First-principles data

HSE06 predicts that cubic NbCu2 (Fd-3m) (remark: doubtful) has a net magnetic moment μ of 0.50 μ_B/atom.
PBEsol gives USTe (P4/nmm) a net magnetic moment μ of 0.67 μ_B/atom. In experiments on USTe (Pnma), the saturation moment per atom is 0.5167 μB (magnetisation).
LDA predicts that orthorhombic MnNi5 (Amm2) has a net magnetic moment μ of 0.94 μ_B/atom.
LDA gives trigonal Co2PtNi3 (P3m1) a net magnetic moment μ of 0.92 μ_B/atom.
r2SCAN predicts that tetragonal LaCoSiP (P4/nmm) has a net magnetic moment μ of 0.13 μ_B/atom.
PBEsol predicts that hexagonal AmI3 (P63/m) has a net magnetic moment μ of 1.50 μ_B/atom.
rVV10 gives tetragonal Fe3Pd4Ni (I4/mmm) a net magnetic moment μ of 1.38 μ_B/atom.
LDA gives orthorhombic NbAlCo4 (Pmma) (2/2 superlattice) a net magnetic moment μ of 0.24 μ_B/atom.
r2SCAN gives TiNi2Pt2 (P2/c) (2 + 2 superlattice) a net magnetic moment μ of 0.27 μ_B/atom.
r2SCAN predicts that Ti2Co4CuRh (P4/mmm) (1 + 1 superlattice) (remark: doubtful) has a net magnetic moment μ of 0.45 μ_B/atom.
LDA gives trigonal Ru6Co4CuNi (P3m1) (1/1 superlattice) a net magnetic moment μ of 0.52 μ_B/atom.
LDA predicts that tetragonal Cr2Ru2Fe2InGa (P-4m2) (1/1 superlattice) has a net magnetic moment μ of 0.27 μ_B/atom.
mBEEF predicts that orthorhombic La2Ce2Au3Ga (Pmm2) (1/1 superlattice) has a net magnetic moment μ of 0.39 μ_B/atom.
PBEsol predicts that Co4Rh (I4/m) has a net magnetic moment μ of 1.49 μ_B/atom.
PBEsol predicts that MnPd2Pt2Ni3 (P4/nmm) (2 + 2 superlattice) has a net magnetic moment μ of 0.83 μ_B/atom.
r2SCAN predicts that IrCo4Ni (C2) has a net magnetic moment μ of 1.46 μ_B/atom.
r2SCAN gives cubic TaCo (Pm-3m) (remark: not the ground state) a net magnetic moment μ of 0.91 μ_B/atom.
PBEsol gives triclinic FePtCo2Mn4Pd4 (P1) (4/4 superlattice) (remark: doubtful) a net magnetic moment μ of 1.06 μ_B/atom.
vdW-DF2 predicts that monoclinic VFe2NiPt (P2/m) (1/1 superlattice) (remark: doubtful) has a net magnetic moment μ of 0.75 μ_B/atom.
LAK gives tetragonal Fe4Co2SiGe (P-4m2) (1/1 superlattice) a net magnetic moment μ of 1.54 μ_B/atom.
PBEsol predicts that trigonal TiMoCN (P-3m1) has a net magnetic moment μ of 0.19 μ_B/atom.
r2SCAN gives tetragonal Fe6ScAlN (P4/mmm) (2/2 superlattice) a net magnetic moment μ of 1.38 μ_B/atom.
N12 predicts that CaCoAuSi2 (I-4m2) has a net magnetic moment μ of 0.19 μ_B/atom.
r2SCAN predicts that rhombohedral Ca2Co3Pb (R-3m) has a net magnetic moment μ of 0.71 μ_B/atom.
HSE06 gives AlCo2 (Fd-3m) a net magnetic moment μ of 1.17 μ_B/atom.
AM05 predicts that orthorhombic CoNiSi2 (Pmm2) (1/1 superlattice) has a net magnetic moment μ of 0.05 μ_B/atom.
TASK gives Fe6AlGa (P4/mmm) (1 + 1 superlattice) a net magnetic moment μ of 1.93 μ_B/atom.
HSE06 predicts that trigonal NaCuMnTeSe (P3m1) (1/1 superlattice) has a net magnetic moment μ of 1.00 μ_B/atom.
rVV10 gives HfVSe2S2 (P3m1) (4 + 4 superlattice) a net magnetic moment μ of 0.18 μ_B/atom.
PBE0 gives tetragonal CaMnO2 (P4/mmm) (1/1 superlattice) (remark: not the ground state) a net magnetic moment μ of 1.25 μ_B/atom.
r2SCAN gives cubic HfPtCo4 (F-43m) a net magnetic moment μ of 1.08 μ_B/atom.
r2SCAN gives Nb2Ta2Co6AgIr (R3m) (2 + 2 superlattice) a net magnetic moment μ of 0.90 μ_B/atom.